Simulation summary

## TiFeO3 (R3c), -1% biaxial strain in the (0001) plane
PBE results
remark: doubtful: the gap is so narrow that the bands may be crossed or inverted
computed min. direct gap: 0.169 eV

## cubic perovskite CsCdF3 (Pm-3m)
HSE06@PBE results
computed min. direct gap: 6.759 eV

## wurtzite aluminum antimonide
GW (G₀W₀@PBE) results
computed min. direct gap: 1.473 eV
observed: AlSb (F-43m): smallest direct gap = 2.22 eV (single crystal, 300 K, p-type, electroreflectance)

## Ge1 O8 Si3 (C2, No. 5)
HSE06@PBE results
computed min. direct gap: 6.832 eV

## h-boron nitride (P63/mmc, No. 194), -1.5% biaxial strain in the (0001) plane
GW (G₀W₀@PBE) results
computed min. direct gap: 5.271 eV
observed: BN (hexagonal (h-BN), P63/mmc): smallest direct gap = 6.4 eV (film, 300 K, photocurrent spectroscopy)

## C6 Si5 Sn1 (Pm, No. 6)
GLLB-SC results
computed min. direct gap: 2.126 eV

## Se3 Te1 W2 (P3m1, No. 156), at 8 GPa
mBJ results
computed min. direct gap: 1.403 eV

## Sr2HfZrO6 (I4/m), -1.5% biaxial strain in the (001) plane
HSE06@PBE results
computed min. direct gap: 5.781 eV